{"formula": "KYPt2As2", "sg": "P63/mmc", "xc": "r2SCAN", "volumetric mass density [g cm⁻³]": 7.89, "cohesive energy of the solid [eV atom⁻¹]": 4.66, "total density of states (TDOS) at EF [per eV per atom]": 0.53}
{"formula": "tetragonal SrHfO3", "sg": "I4/mcm", "xc": "r2SCAN+U", "heat of formation [eV atom⁻¹]": -3.73, "experimental value": "SrHfO3 (Pnma): formation enthalpy -1784 kJ/mol, or -3.697 eV/atom (298 K, Kubaschewski's thermochemical tables)"}